First-principles data

Q: What does ωB97X give for Ga3Al4P6As (R3m, No. 160) (remark: doubtful: the result may have an error that comes from the set-up or the analysis)?
A: The calculated energy gap is 10.4 eV.

Task: estimate the DFT (r2SCAN) result for CdHgSSe (Ima2, No. 46) (+1% biaxial strain in the (001) plane).
Answer: largest Hg–ligand distance in the first coordination shell 2.670 angstrom and (001) out-of-plane strain -1.516 %

Task: estimate the MS2 result for TaNi3 (Pm-3m, No. 221) (on the lattice of TaRh3).
Answer: net spin moment 0.3 μ_B/atom

Q: What does vdW-DF3-opt2 give for PtCuAsO (P4/nmm, No. 129) (remark: doubtful)?
A: The average DOS within approximately ±0.2 eV of the Fermi level is 0.482 states/eV per atom.

Task: estimate the DFT-PBEsol result for Ba2Sc2O5 (C2/m).
Answer: cell volume per atom 16 A^3/atom

Task: estimate the DFT (r2SCAN) result for Y6As2Sb3Bi (C2/m, No. 12) (-1.5% biaxial strain in the (001) plane, other dimensions held).
Answer: average DOS within approximately ±0.4 eV of the Fermi level 0.118 states/eV per atom, energy relative to the unstrained structure 6.759 meV/atom and average in-plane normal stress (+ tensile, − compressive) -2.569 GPa

Task: estimate the DFT-PBEsol result for Ni3AuSn2 (P6_3/mmc, No. 194) (-0.75% biaxial strain in the (0001) plane).
Answer: cell volume per atom 16 A^3/atom

Q: What does DFT (r2SCAN) give for Y3AlO6 (R3) (at 12 GPa) (remark: doubtful)?
A: The directionally averaged hole effective mass (harmonic mean) is 1.247 m0.

Q: What does PET-OMat-S (machine-learned potential) give for Y2TiIrSi2 (P-4m2, No. 115)?
A: The formation enthalpy is -0.9 eV atom⁻¹.

Q: What does DFT-PBEsol give for Pd5AuAgIn5 (Cm, No. 8) (on the lattice of Ni5AuAgIn5)?
A: The average DOS within approximately ±0.4 eV of the Fermi level is 0.328 states/eV per atom.

Q: What does optB88-vdW give for Na2K2ZnBi2 (R-3m)?
A: The conduction-band effective mass is 0.14 m0.

Q: What does HSEsol give for MnCrF5 (C2/c, No. 15)?
A: The net spin moment is 1.1 μ_B/atom.

Q: What does DFT (r2SCAN) give for InTiTe2 (P4/mmm, No. 123)?
A: The cell volume per atom is 28 A^3/atom.

Task: estimate the DFT (LDA) result for KS (P6_3/mmc, No. 194) (started as wurtzite) (remark: doubtful: it includes the strain energy of another functional's geometry).
Answer: formation enthalpy -0.3 eV atom⁻¹
When K2S2 (P-62m) is measured, the formation enthalpy is -432 kJ/mol, or -1.12 eV/atom (powder, 298.15 K, National Bureau of Standards selected value from evaluated thermochemical measurements).

Q: What does BLYP give for SnCd3SeTe3 (R3m, No. 160)?
A: The conduction-band effective mass is 0.13 m0.

Task: estimate the DFT (r2SCAN) result for Gd3SbO3 (C2/m) (at 10 GPa) (remark: not the ground state).
Answer: maximum spin magnetic moment on a single atom 6.904 μB